## Cd₃Hg₃Se₅Te (P3m1, #156)
GGA-PBEsol results
remark: without LO-TO splitting
top zone-centre optical mode: 187 cm-1

## Cl₆Cs₂FeNa double perovskite, +2.25% shear strain between [001] and [110]
revTPSS results
largest local magnetic moment (spin contribution): 3.919 μB
observed: unstrained Cl6Cs2FeNa (Fm-3m): ordered moment 3.4 μB (for Fe, 1.5 K, neutron powder diffraction)

## Ga₂GeRh₂ (P3̄m1, #164), on the lattice of Co2Ga2Ge
r²SCAN results
remark: without LO-TO splitting
top zone-centre optical mode: 329 cm-1

## Cl₂FRb (P4/mmm, #123)
LDA results
static dielectric constant ε0: 25.2

## ordered Cd₀.₈Mg₀.₂S (R3m, #160)
r²SCAN results
CBM effective mass: 0.18 mₑ

## Br₂FrK (R3̄m, #166)
r²SCAN results
theoretical band gap Eg: 4.55 eV

## CrB-type ScSi, -3% uniaxial strain along [010], other dimensions held
HISS results
near-Fermi-level density of states (DOS, window half-width ≈ 0.2 eV): 0.382 states/eV per atom
mean Fermi velocity ⟨vF⟩: 5.936 10⁵ m/s
strain-induced change in total energy: 14.61 meV/atom
σ_uniaxial (tensile > 0): -9.106 GPa

## ordered Mg₀.₂₅Zn₀.₇₅Se₀.₅Te₀.₅ (P3m1, #156)
M06-SX results
theoretical band gap Eg: 1.53 eV